Q: What does DFT-r2SCAN give for Zn28PdO30 in P3?
A: The bulk modulus K is 142 GPa.

Task: estimate the DFT-r2SCAN result for Zr4SiCN4 in P63mc.
Answer: density 6.47 g cm⁻³, cohesion energy 6.96 eV atom⁻¹ and Fermi-level density of states 0.058 per eV per atom

Q: What does DFT-r2SCAN give for In2Ag2Te3S in #5?
A: The r2SCAN electronic dielectric constant is 9.02.

Q: What does DFT-r2SCAN give for Ti4N5H in #79?
A: The density is 4.69 g cm⁻³, the E_compound − E_competing phases is 27 meV per atom, the cohesion energy is 6.11 eV atom⁻¹ and the Fermi-level density of states is 0.19 per eV per atom.

Q: What does r2SCAN with spin-orbit coupling, by independent particles and with the shift to HSE06's gap give for wurtzite beryllium telluride (gap: HSE06, wavelength: 498, thickness: 500)?
A: The polarization anisotropy of the absorption onset with spin-orbit coupling is 0.12 eV, the linear absorption coefficient at a wavelength of 498 nm including spin-orbit effects is 0 per μm, the solar cell efficiency limit η_max at 500 nm absorber thickness including spin-orbit interaction is 0.2 %, the ε_∞ (IPA+SOC) is 6.79 and the SOC-corrected Abbe value is 15.2.

Task: estimate the DFT-r2SCAN result for HfZr2C3 in Immm (along: 0 0 1).
Answer: ideal strength in tension 31.8 GPa and strain at ultimate tensile strength (UTS) 20 %

Q: What does DFT-r2SCAN give for Ni2Fe2S in #87?
A: The modulus of rigidity is 26 GPa and the Young's modulus E is 72 GPa.

Q: What does DFT-r2SCAN give for La2UO6 in Fddd?
A: The total magnetic moment per atom is 0.00 μB per atom.

Task: estimate the DFT-r2SCAN result for LiAg16Hg6RuSi8O32 in P1 (remark: the magnetic order is undecided).
Answer: total magnetic moment per atom 0.05 μB per atom

Task: estimate the DFT-r2SCAN result for Al22Zn7O40 in #5.
Answer: modulus of rigidity 109 GPa and Young's modulus E 277 GPa

Q: What does DFT-r2SCAN give for NiFe3Zr2 in #215?
A: The modulus of rigidity is 75 GPa and the Young's modulus E is 190 GPa.

Task: estimate the r2SCAN+rVV10 result for Bi4IrMn in #18.
Answer: density 11.72 g cm⁻³, E_compound − E_competing phases 168 meV per atom, cohesion energy 3.53 eV atom⁻¹ and Fermi-level density of states 0.29 per eV per atom

Q: What does DFT-r2SCAN give for the (211) surface of Na4Pd7Ga6 in Im-3m?
A: The E_surf is 0.82 J/m².

Q: What does DFT-r2SCAN give for the (110) surface of Zn7Ge(SH)8Cl8 in P1?
A: The E_surf is 0.22 J/m².

Task: estimate the DFT-r2SCAN result for the In4Pt2Sc5 (111) surface in #55.
Answer: work function φ 3.59 eV

Task: estimate the DFT-PBEsol result for Bi6Cu5O12 in P-1.
Answer: cell volume per atom 15.5 Å^3/atom

Task: estimate the DFT-r2SCAN result for Zn7Pt3 in #44.
Answer: total magnetic moment per atom 0.00 μB per atom

Task: estimate the DFT-r2SCAN result for Pt4Fe5Ge in #83.
Answer: density 13.64 g cm⁻³, E_compound − E_competing phases 27 meV per atom, cohesion energy 5.28 eV atom⁻¹ and Fermi-level density of states 0.42 per eV per atom

Task: estimate the DFT-r2SCAN result for the AlPt8Pd4Ni (0001) surface in #166.
Answer: work function φ 5.12 eV

Q: What does DFT-r2SCAN give for Cu4CeBa2O8 in #65?
A: The cell volume per atom is 13.6 Å^3/atom.

When CsSnBr3 (cubic perovskite, Pm-3m) is measured, the ionisation energy is 5.82 eV (film, UPS with fitted band onset).
Q: What does r2SCAN+rVV10 give for the γ-cesium tin bromide (100) surface?
A: The ionisation energy is 5.33 eV.

Experimentally, CoFe3 (phase not stated) has a saturation magnetisation of 2.504 T (298 K).
Task: estimate the DFT-r2SCAN result for CoFe3 in #131.
Answer: largest site-resolved magnetic moment 2.88 μ_B, magnetisation μ_0M 2.49 T, abs((N_↑ − N_↓)/(N_↑ + N_↓)) at E_F 17 % and energy by which FM order is favored over the best competing order 193 meV per magnetic atom

Q: What does r2SCAN+rVV10 give for KTeOF5 in P1?
A: The density is 4.00 g cm⁻³, the E_compound − E_competing phases is 2 meV per atom and the cohesion energy is 3.63 eV atom⁻¹.

Q: What does DFT-r2SCAN give for the (110) surface of CuMg2AlS4 in Pmn21?
A: The ionisation energy is 5.39 eV.